Simulation summary

triclinic Sr12(O2)13 [P-1, no. 2]; r2SCAN meta-GGA; enthalpy of formation: -1.96 eV atom⁻¹
rhombohedral Ba2Rh3In [R-3m, no. 166]; r2SCAN meta-GGA; enthalpy of formation: -0.34 eV atom⁻¹
orthorhombic MnPtO4 [Fdd2, no. 43]; r2SCAN+U; degree of spin polarisation of a current flowing in the best direction: 0.0 %; largest altermagnetic band splitting: 0.00 eV; avg. altermagnetic splitting ΔE_avg: 0.000 eV; altermagnetic (AM) stabilisation energy ΔE = min(E_non-AM) − min(EAM): -0.6 meV per magnetic atom
hexagonal LiAuSn [P63/mmc, no. 194]; r2SCAN meta-GGA; magnetic moment: 0.00 μB per atom
orthorhombic CaPtIn4 [Cmcm, no. 63]; r2SCAN meta-GGA; theoretical bandgap: 0.00 eV
triclinic TlAl2TeBr5 [P-1, no. 2]; a learned potential, on a structure that the potential relaxed and DFT didn't; equilibrium volume V0 from ML force field relaxation only (no DFT relaxation): 33.93 Å³ per atom; ΔEf with both energy and relaxation from an ML potential instead of DFT: -1.097 eV atom⁻¹; MLIP energy above competing phases (MLIP-relaxed structure, no DFT relaxation): 30 meV atom⁻¹
hexagonal KCdAs [P63/mmc, no. 194], compare: structure; RPBE; GGA-RPBE atomic volume: 33.19 Å³ per atom; RPBE formation energy: -0.407 eV atom⁻¹
orthorhombic Ca2Ni3Ge2Si2 [Cmcm, no. 63]; r2SCAN meta-GGA; enthalpy of formation: -0.58 eV atom⁻¹
monoclinic LiNbN2 [Pc, no. 7]; r2SCAN meta-GGA; enthalpy of formation: -1.08 eV atom⁻¹
Ca2ReN3 [C2/c], no spin; GGA-PBE; density: 4.16 g/cc; cohesive energy (E_coh): 5.33 eV atom⁻¹
CsYMo2O8 [P-3m1]; HSE06 hybrid DFT; theoretical bandgap: 5.57 eV
EuPtIn4 [Cmcm]; r2SCAN meta-GGA; density: 9.32 g/cc; energy above the lowest-energy combination of other phases: -14 meV atom⁻¹; cohesive energy (E_coh): 3.55 eV atom⁻¹; DOS(EF): 0.40 per eV per atom
tetragonal Mg2Pd3PtCu2 [I-4m2, no. 119]; r2SCAN meta-GGA; density: 10.08 g/cc; energy above the lowest-energy combination of other phases: -3 meV atom⁻¹; cohesive energy (E_coh): 4.15 eV atom⁻¹; DOS(EF): 0.29 per eV per atom
Cs3Hf2F11 [I4/mmm]; HSE06 hybrid DFT; theoretical min. direct gap: 9.10 eV
orthorhombic Li4GeO4 [Cmcm, no. 63]; GGA-PBEsol; mean atomic volume: 9.6 Å³ per atom; vs lab value: volume 9.60 Å³/atom (diffraction)
tetragonal CaYMn4Ge4 [P4/mmm, no. 123]; r2SCAN meta-GGA; theoretical bandgap: 0.00 eV
tetragonal ordered Hf0.5Zr0.5Ni2Si2 [P4/mmm, no. 123]; r2SCAN meta-GGA; density: 7.61 g/cc; energy above the lowest-energy combination of other phases: -1 meV atom⁻¹; cohesive energy (E_coh): 5.74 eV atom⁻¹; DOS(EF): 0.48 per eV per atom
tetragonal Eu2VO4 [I4/mmm, no. 139]; r2SCAN+rVV10; density: 7.82 g/cc; energy above the lowest-energy combination of other phases: -29 meV atom⁻¹; cohesive energy (E_coh): 6.22 eV atom⁻¹; DOS(EF): 1.05 per eV per atom
tetragonal Ni2OsIr3 [P4/mmm, no. 123], spin-unpolarized; r2SCAN meta-GGA; bulk modulus B: 325 GPa
orthorhombic MnTcBr6 [Imm2, no. 44]; r2SCAN+U+rVV10; density: 4.54 g/cc
orthorhombic Na2H(OH) [Pnma, no. 62]; GGA-PBE; density: 1.54 g/cc; energy above the lowest-energy combination of other phases: 20 meV atom⁻¹; cohesive energy (E_coh): 2.81 eV atom⁻¹
orthorhombic LuZr2N2 [Immm, no. 71]; r2SCAN meta-GGA; magnetic moment: 0.00 μB per atom
orthorhombic Cs2MoI6 [Amm2, no. 38]; r2SCAN+rVV10; mean atomic volume: 42.4 Å³ per atom
rhombohedral CoReF6 [R-3, no. 148]; GGA-PBE; largest atom-resolved magnetic moment: 2.47 μ_B; volume magnetization μ0M: 0.00 T